When Sr2HfTiO6 in P4/mmm is calculated with r2SCAN, the mean atomic volume is 13.0 A^3/atom.

When ScCrC$_2$ in No. 194 is calculated with PBEsol, the unit-cell edge length a is 3.217 angstrom, the lattice parameter c is 8.964 angstrom, the calculated density is 5.001 g/cm3 and the average nearest-neighbor distance is 1.859 angstrom.

When hexagonal yttrium sesquioxide in No. 164 is calculated with LAK, the mean atomic volume is 13.9 A^3/atom. Measurements on Y2O3 (Ia-3) find a volume of 14.91 Å³/atom (diffraction).

We ran PBEsol on Mg4H7F in Amm2 (-0.5% uniaxial strain along [010]) and found that its calculated electronic band gap is 3.73 eV.

We ran CHGNet 0.3.0 (machine-learned potential) on HfTi$_3$O$_8$ in No. 12 and found that its mean atomic volume is 11.2 A^3/atom.

We ran PBEsol on AgPtCu in P3m1 and found that its electronic DOS in a window of about ±0.2 eV centered on the Fermi energy is 0.361 states/eV per atom and its Fermi velocity averaged over the Fermi surface is 8.479 10⁵ m/s.

We ran r2SCAN on Co$_2$RhNiP$_2$ in No. 189 (P = 10 GPa) and found that its magnetization M is 0.20 Bohr magnetons per atom.

When InGa$_2$Sb$_3$ in No. 156 is calculated with LDA (remark: doubtful), the C$_{44}$ is 25.25 GPa, the ν (Hill average) is 0.278, the empirically predicted hardness H$_V$ is 4.059 GPa, the longitudinal sound speed in the polycrystalline material is 3.898 km/s, the speed of sound (shear waves, polycrystal) is 2.161 km/s and the elastic Debye temperature θ$_D$ is 231.2 K.

When GdNi$_2$Ge in No. 194 is calculated with PBE+U, the largest single-site spin moment (m$_{max}$) is 6.940 μB.

We ran r2SCAN on SrNb$_2$C$_2$ in No. 10 (-1% (001) biaxial strain) and found that its d$_{max}$ from Sr to its first coordination shell is 3.747 angstrom and its strain along the (001) plane normal is 0.620 %.

When PbHfO$_2$S in No. 123 (P = 6 GPa) is calculated with PBEsol, the mean atomic volume is 16.3 A^3/atom.

We ran rev-vdW-DF2 on Sn$_2$Ge$_2$SSe$_3$ in No. 6 (remark: doubtful) and found that its conduction-band effective mass is 0.22 mₑ.

When Y2AlCoO6 in P-6m2 is calculated with MACE-MPA-0 (machine-learned potential) (remark: not the ground state), the compression modulus is 158 GPa.

We ran r2SCAN on NiAs-type molybdenum mononitride in No. 194 and found that its lowest zone-center optical phonon frequency (negative if imaginary) is 148.9 cm^-1.

When AuIn in Fm-3m is calculated with r2SCAN+rVV10, the calculated electronic band gap is 0.00 eV. Experiment gives AuIn (phase not stated) a band gap of 0 eV (a metal, no gap).

We ran HSE06@PBE on Al$_3$P$_2$As in No. 156 (under uniaxial strain of -2.4% in the [0001] direction) and found that its calculated minimum direct band gap is 3.036 eV.

When La$_2$S$_2$Te in No. 139 (P = 4 GPa) is calculated with PBEsol, the volumetric change is -8.034 %.

When HfSnS$_4$ in No. 59 is calculated with PBE, the reciprocal of the direction-averaged inverse hole effective mass is 0.532 mₑ.

When magnesium metagermanate in No. 8 (+1.5% [010]/[100] shear strain) is calculated with rigid-ion Morse (force field), the E(ε) − E(0) is 0.544 meV/atom and the shearing stress (τ) is 1.065 GPa.

We ran PBE on TmNiGa in No. 62 and found that its unit-cell edge length a is 6.742 angstrom, its unit-cell parameter b is 4.247 angstrom and its lattice parameter c is 7.306 angstrom.

We ran MACE-MPA-0 (machine-learned potential) on Cu$_2$ZnSnO$_4$ in No. 82 and found that its C$_{44}$ is 23.02 GPa.

We ran LDA on FePt$_2$Ni$_9$ in No. 123 and found that its electronic DOS in a window of about ±0.4 eV centered on the Fermi energy is 1.322 states/eV per atom, its near-E$_F$ spin polarization is -53.92 % and its largest single-site spin moment (m$_{max}$) is 2.857 μB.

When MgGe2ZrO5 in P3m1 (+1.5% biaxial strain in the (0001) plane) is calculated with optB88-vdW, the conduction-band effective mass is 0.84 mₑ.

When Pt$_3$Pd$_5$Si$_4$ in No. 156 is calculated with r2SCAN, the electronic DOS in a window of about ±0.4 eV centered on the Fermi energy is 0.256 states/eV per atom.